How well do first-principles methods describe Aurivillius-phase Bi2W2O9 (Pbcn)?

### Volume
| source | value | notes |
|---|---|---|
| r²SCANh | 13.51 Å³/atom | calculated |
| DFT-HSE06 | 13.77 Å³/atom | calculated |
| r²SCAN+rVV10 | 13.27 Å³/atom | calculated |
| DFT-r2SCAN | 13.6 Å³/atom | calculated |
| experiment | 13.41 Å³/atom | 298 K, diffraction |